Calculated properties

Q: What does GGA-PBEsol give for RuPtPdNi [Pmmm] (fixed FePtPdNi cell)?
A: The density of states within about 0.2 eV of the Fermi energy is 1.508 states/eV per atom, the avg. Fermi velocity vF is 2.865 10⁵ m/s and the highest spin moment of any atom is 0.000 μ_B.

Task: estimate the r²SCAN result for wurtzite SiGe [P63mc].
Answer: Voigt–Reuss–Hill shear modulus 62.76 GPa, VRH Young's modulus 151.1 GPa, energy per atom referenced to the P-3m1 structure 10.75 meV/atom, Poisson's ratio νH in the Hill approximation 0.203 and empirically estimated Vickers hardness 9.477 GPa

Q: What does GGA-PBEsol give for beta-tridymite SiO2 [P63/mmc]?
A: The volume is 17.1 Å^3/atom.
Measurements on it find a volume of 15.23 Å³/atom (diffraction).

Q: What does DFT-LDA give for InGaO3 [Cm]?
A: The CBM effective mass is 0.20 m0.

Q: What does PET-MAD-S 1.6 (machine-learned potential) give for GaInN2 [R-3m]?
A: The Voigt–Reuss–Hill shear modulus is 93.02 GPa, the VRH Young's modulus is 243.6 GPa, the elastic modulus C11 is 364.0 GPa, the elastic modulus C12 is 174.5 GPa, the elastic modulus C13 is 99.86 GPa and the elastic modulus C33 is 440.0 GPa.

Task: estimate the GLLB-SC result for MgZnSe2 [R3m] (+3% axial strain in the [0001] direction).
Answer: theoretical bandgap 2.88 eV

Task: estimate the GGA-PBEsol result for MoPt2-type VNi2.
Answer: density of states within about 0.2 eV of the Fermi energy 0.849 states/eV per atom and avg. Fermi velocity vF 3.505 10⁵ m/s

Q: What does GGA-PBEsol give for Hf3TiO8 [Cmmm]?
A: The frequency of the lowest Γ-point optical mode (negative values denote imaginary frequencies) is -264.4 1/cm.

Task: estimate the WC result for zinc-blende ZnS ((110)-plane biaxial strain: -1.5%).
Answer: theoretical bandgap 2.06 eV
As measured, ZnS (sphalerite, F-43m) has a band gap of 3.8 eV (p-type).

Task: estimate the WC result for Nb2O5 [Pbam] (+1% axial strain in the [010] direction).
Answer: CBM effective mass 0.97 m0
As measured, unstrained Nb2O5 (phase not stated) has an electron mass of 3 m_e (density-of-states).

Task: estimate the AM05 result for ZrWN2 [P-6] (-0.5% biaxial strain in the (10-10) plane).
Answer: theoretical bandgap 0.00 eV

Q: What does DFT-LDA give for BiSbSe3 [Pnma] (-1% uniaxial strain along [010])?
A: The volume is 26.5 Å^3/atom.

Task: estimate the GGA-PBEsol result for RuRh [Pm-3m].
Answer: volume 13.8 Å^3/atom

Task: estimate the PET-OMAD-S+D3(BJ) (machine-learned potential) result for zinc-blende GaN.
Answer: volume 11.2 Å^3/atom
Experiment gives GaN (P63mc) a volume of 11.52 Å³/atom (diffraction).

Task: estimate the EAM (force field) result for WMoCo6 [P-6m2] (remark: without LO-TO splitting).
Answer: maximum zone-center phonon frequency (no LO-TO splitting) 294 1/cm

Task: estimate the DFT-LDA result for In2O [Pn-3m].
Answer: frequency of the lowest Γ-point optical mode (negative values denote imaginary frequencies) -94.09 1/cm